First-principles data

At the DFT (PBEsol) level, TaNbP2 (space group Pmm2) (remark: doubtful) shows a density of states within about 0.2 eV of the Fermi level of 0.099 states/eV per atom.

At the DFT (PBEsol) level, Sn4Cu3Au (010) (space group C2/m) (slab thickness = 8.4 Å) shows a surface energy of 0.95 J/m2.

At the PET-OMat-S (machine-learned potential) level, a neutral Se vacancy (next to 3 Sn) in HfSn2S4Se2 (space group P3m1) (36-atom cell, from the pure elements) (remark: doubtful: it includes the strain energy of another functional's geometry) shows a formation energy of 1.04 eV.

At the DFT (PBEsol) level, Co2GeSi (001) (space group P21) (slab thickness = 13.7 Å) shows a work function of 4.57 eV.

According to rigid-ion Morse (force field), Zr2SrBaO6 (space group Fm-3m) has a bulk modulus of 181 GPa.

According to MACE-MPA-0 (machine-learned potential), TiHfGe2Si2 (space group C2) (remark: without LO-TO splitting) has a highest zone-center phonon of 304 cm-1.

According to DFT (PBEsol), zircon-type BNbO4 has a calculated smallest direct gap of 2.576 eV.

At the DFT (PBE) level, Hf3TiC2N2 (space group P4mm) shows a volume of 11.7 Å³/atom.

According to DFT (PBE), the Zn(In) defect in AlGa2InO6 (space group R3) (substituted fraction x = 1/4) has a lattice constant a of 5.112 Å, a lattice constant c of 13.78 Å, a mean distance from the doped site to its 6 nearest neighbours of 2.163 Å and a change in volume per atom of -1.083 %.

According to PET-MAD-S 1.6 (machine-learned potential), Na3Ag5Se4 (space group P-43m) has a shear modulus (Hill average) of 10.91 GPa, a Young's modulus (Hill average) of 30.24 GPa, a highest zone-centre vibration of the computed cell of 207.5 cm⁻¹, an energy of mixing from Na2Se and Ag2Se in the Fm-3m structure of -14.94 meV/atom, a Poisson's ratio (Hill average) of 0.386 and a longitudinal speed of sound in a polycrystal of 3.236 km/s.

At the DFT (PBE) level, the Ag(Pt) defect (next to 2 Li and 10 Pt) in Pt7Li (space group Fm-3m) (substituted fraction x = 1/28) shows a lattice constant a of 7.860 Å, a mean distance from the doped site to its 12 nearest neighbours of 2.798 Å and a change in volume per atom of 0.444 %.

According to HSE06 hybrid DFT, a sheet of BP (space group P63/mmc) (3 layers) has a calculated smallest direct gap of 0.529 eV. Experimentally, BP (F-43m) has a smallest direct gap of 4.25 eV (film, photo- and electroreflectance).